DFT results

With r²SCAN, we obtain for Co2PtBe2 (space group I4/mmm) (remark: the magnetic order is undecided) a net magnetic moment of 0.62 μB/atom.
Calculations on Y4Th2HfO12 (space group P-1) with r²SCAN yield a net magnetic moment of 0.00 μB/atom.
Calculations on potassium lutetium tetrafluoride (space group P4/mmm) with r²SCAN yield a net magnetic moment of 0.00 μB/atom.
With r²SCAN, we obtain for Pr2SiO5 (space group P21/c) (remark: 4f moments left out) a net magnetic moment of 0.00 μB/atom.
With r²SCANh, we obtain for Mg2CdZn2S5 (space group I-4m2) a net magnetic moment of 0.00 μB/atom.
With GGA-PBE, we obtain for GaVWO6 (space group P42nm) a net magnetic moment of 0.00 μB/atom.
With r²SCAN, we obtain for ordered Hf0.5Ti0.5O2 (space group P21) a net magnetic moment of 0.00 μB/atom.
Calculations on kagome Fe3Sn2 (space group R-3m) with GGA-PBE yield a net magnetic moment of 1.23 μB/atom. Experiment gives it a net moment of 1.26 μB/atom (roughly, at 5 K, by magnetometry, on a single crystal).
With r²SCAN, we obtain for Li2LaAs (space group Cmcm) a net magnetic moment of 0.11 μB/atom.
Calculations on SrAuSi3 (space group I4mm) with r²SCAN yield a net magnetic moment of 0.00 μB/atom.
With r²SCAN, we obtain for CuAl2-type iron digermanide a net magnetic moment of 0.00 μB/atom.
With r²SCAN, we obtain for YPt4Be4 (space group P4/nmm) a net magnetic moment of 0.00 μB/atom.